{"compound": "AlInTi₄O₂", "space_group": "P6̄m2, No. 187", "method": "MACE-MPA-0 (machine-learned potential)", "bulk modulus [GPa]": 156}
{"compound": "rock-salt lanthanum monosulfide", "space_group": "Fm3̄m, No. 225", "experimental value": "bulk modulus = 89 GPa", "method": "DFT (LDA)", "bulk modulus [GPa]": 96}
{"compound": "LiRuIn2", "space_group": "Fm-3m", "method": "DFT (PBE)", "bulk modulus [GPa]": 96}
{"compound": "Pb5CdTe6", "space_group": "C2/m", "method": "PET-MAD-S 1.6 (machine-learned potential)", "bulk modulus [GPa]": 39}
{"compound": "GaIn₃AsSb₃", "space_group": "Pmm2, No. 25", "method": "PET-OMAD-S (machine-learned potential)", "bulk modulus [GPa]": 44}
{"compound": "Heusler AlTaRu2", "space_group": "Fm-3m", "method": "DFT (PBE)", "bulk modulus [GPa]": 243}
{"compound": "Sn₂K", "space_group": "Fd3̄m, No. 227", "method": "DFT (PBEsol)", "bulk modulus [GPa]": 29}
{"compound": "YScInN3", "space_group": "Imm2", "method": "PET-OMat-S (machine-learned potential)", "bulk modulus [GPa]": 161}
{"compound": "Mo2Al", "space_group": "Fm-3m", "method": "EAM (force field)", "bulk modulus [GPa]": 149}
{"compound": "NbGaNa₈O₈", "space_group": "C2/m, No. 12", "method": "SevenNet-l3i5 (machine-learned potential)", "bulk modulus [GPa]": 41}
{"compound": "trigonal magnesium arsenide", "method": "LAK", "bulk modulus [GPa]": 58}
{"compound": "Al₃NiGd", "space_group": "I4mm, No. 107", "method": "MACE-MPA-0 (machine-learned potential)", "bulk modulus [GPa]": 84}
{"compound": "RuAsP", "space_group": "Pmn2₁, No. 31", "method": "PET-MAD-S 1.6+D3(BJ) (machine-learned potential)", "bulk modulus [GPa]": 152}
{"compound": "α-Sn", "space_group": "Fd-3m", "experimental value": "bulk modulus = 43 GPa (diamond cubic (alpha))", "method": "DFT (PBE)", "bulk modulus [GPa]": 36}
{"compound": "SnSiO4", "space_group": "Cmmm", "method": "rigid-ion Morse (force field)", "bulk modulus [GPa]": 259}
{"compound": "WZ aluminum arsenide", "experimental value": "AlAs (F-43m): bulk modulus = 78.1 GPa", "method": "DFT (PBEsol)", "bulk modulus [GPa]": 72}
{"compound": "Zr2SSe3", "space_group": "P-3m1", "system": "P-3m1 order with 25% unlike pairs", "method": "PBE+D3(BJ)", "bulk modulus [GPa]": 38}
{"compound": "ruthenium diphosphide (RuP₂)", "space_group": "Pnnm, No. 58", "system": "lattice fixed to that of RuAs₂", "method": "DFT (PBEsol)", "bulk modulus [GPa]": 93}
{"compound": "Sr₂PH", "space_group": "P3m1, No. 156", "method": "PET-OMat-S (machine-learned potential)", "bulk modulus [GPa]": 25}
{"compound": "sulphur (S)", "space_group": "Cmmm, No. 65", "experimental value": "S (orthorhombic, Fddd): bulk modulus = 7.7 GPa", "method": "DFT (PBE)", "bulk modulus [GPa]": 86}
{"compound": "Fe3CoMn2", "space_group": "P3m1", "method": "PET-OMat-S (machine-learned potential)", "bulk modulus [GPa]": 167}
{"compound": "AlGa₄ScN₆", "space_group": "P3m1, No. 156", "method": "PET-OMAD-S (machine-learned potential)", "bulk modulus [GPa]": 173}
{"compound": "CrMg₂SeO₈", "space_group": "Amm2, No. 38", "method": "CHGNet 0.3.0 (machine-learned potential)", "bulk modulus [GPa]": 50}
{"compound": "rutile tungsten dioxide", "space_group": "P4₂/mnm, No. 136", "method": "PET-OMAD-S (machine-learned potential)", "bulk modulus [GPa]": 285}